Calculations on HRhS2 (space group Pmn21) with HSE06+D3(BJ) yield a theoretical band gap of 1.38 eV.

With OFR2, we obtain for rhombohedral Ta2V3Nb (space group R-3m, #166) a density of states within about 0.2 eV of the Fermi level of 1.173 states/eV per atom.

Calculations on BN (space group Fmm2) with GW (G0W0@HSE06) yield a theoretical band gap of 5.47 eV. Experimentally, BN (hexagonal (α-BN), P63/mmc) has a band gap of 6.0 eV (approximate).

Calculations on tetragonal Rb2SnCl4Br2 (space group I4/mmm, #139) with GGA-PBEsol yield a formation energy of -1.49 eV per atom.

With MACE-MPA-0 (machine-learned potential), we obtain for rhombohedral CaTiSb2 (space group R3m, #160) a formation energy of -0.62 eV per atom.

With DFT-LDA, we obtain for orthorhombic LaGe (space group Pnma, #62) (on the lattice of LaSi) a theoretical band gap of 0.00 eV. In experiments on unstrained LaGe (Pnma), the band gap is 0 eV (a metal, no gap).

Calculations on tetragonal AgInCl4 (space group I-4, #82) (at 3 GPa) with PET-MAD-S 1.6 (machine-learned potential) (remark: without LO-TO splitting) yield a highest zone-center phonon of 330 cm⁻¹.

With DFT-LDA, we obtain for tetragonal CaLu2Ru (space group P4/mmm, #123) (on the lattice of CaY2Ru) a density of states within about 0.2 eV of the Fermi level of 0.725 states/eV per atom.

Calculations on tetragonal La2ScAg (space group P4mm, #99) with N12 yield a theoretical band gap of 0.00 eV.

Calculations on monoclinic MgSbTe2Br (space group C2/m, #12) with GGA-PBEsol yield a transverse speed of sound in a polycrystal of 1.700 km/s and an elastic Debye temperature of 179.6 K.

With optB88-vdW, we obtain for YMgLa2 (space group Fm-3m) (on the lattice of CaMgLa2) a density of states within about 0.2 eV of the Fermi level of 1.423 states/eV per atom and a mean Fermi velocity of 2.821 10⁵ m/s.

With r2SCAN+rVV10, we obtain for rhombohedral Pb2S3 (space group R-3m, #166) (on the lattice of Sn2S3) (remark: without LO-TO splitting) a highest zone-center phonon of 263 cm⁻¹.

Calculations on Ta3Se2 (space group I4/mmm) with vdW-DF-cx (remark: doubtful: it includes the strain energy of another functional's geometry) yield a formation energy of -0.48 eV per atom.

With GGA-PBEsol, we obtain for tetragonal BeCu2SiTe4 (space group I-4, #82) a hole mass (harmonic mean over directions) of 0.197 m_e, a shear modulus (Hill average) of 31.61 GPa, a Young's modulus (Hill average) of 81.07 GPa, an elastic constant C11 of 90.85 GPa and an elastic constant C12 of 47.91 GPa.

With HSE, we obtain for Sn3Sb2 (space group P-3m1) a density of states within about 0.2 eV of the Fermi level of 0.441 states/eV per atom.

With AM05, we obtain for cubic Ni2AuGa (space group Fm-3m, #225) a density of states within about 0.2 eV of the Fermi level of 0.568 states/eV per atom and a mean Fermi velocity of 5.518 10⁵ m/s.

With r2SCAN+D3(BJ)-ATM, we obtain for BaAu2O4 (space group I41/a) a volume of 15.2 Å³ per atom. Measurements on it find a volume of 15.14 Å³/atom (diffraction).

With HSE, we obtain for tetragonal MgRh2In (space group P4/mmm, #123) a density of states within about 0.2 eV of the Fermi level of 0.276 states/eV per atom, a mean Fermi velocity of 7.336 10⁵ m/s, a shear modulus (Hill average) of 81.97 GPa, a Young's modulus (Hill average) of 208.9 GPa, an elastic constant C11 of 270.9 GPa and an elastic constant C12 of 77.04 GPa.

Calculations on rhombohedral NaLuPo2 (space group R-3m, #166) (+0.8% uniaxial strain along [11-20]) with GGA-PBEsol yield a theoretical smallest direct gap of 1.277 eV.

With r²SCAN, we obtain for tetragonal VGaFe2 (space group P4/mmm, #123) a volume of 11.4 Å³ per atom.

With optB88-vdW, we obtain for rhombohedral ScSI (space group R-3m, #166) a hole mass (harmonic mean over directions) of 0.658 m_e, a shear modulus (Hill average) of 11.27 GPa, a Young's modulus (Hill average) of 30.23 GPa, an elastic constant C11 of 55.96 GPa and an elastic constant C12 of 35.64 GPa.

Calculations on HfTaAl4 (space group F-43m) with GGA-PBEsol yield a theoretical band gap of 0.00 eV.

With GGA-PBEsol, we obtain for Sr2PbSnO6 (space group P21/c) a theoretical smallest direct gap of 1.383 eV.

With HSE, we obtain for rhombohedral W4Ru3 (space group R3m, #160) a theoretical band gap of 0.00 eV.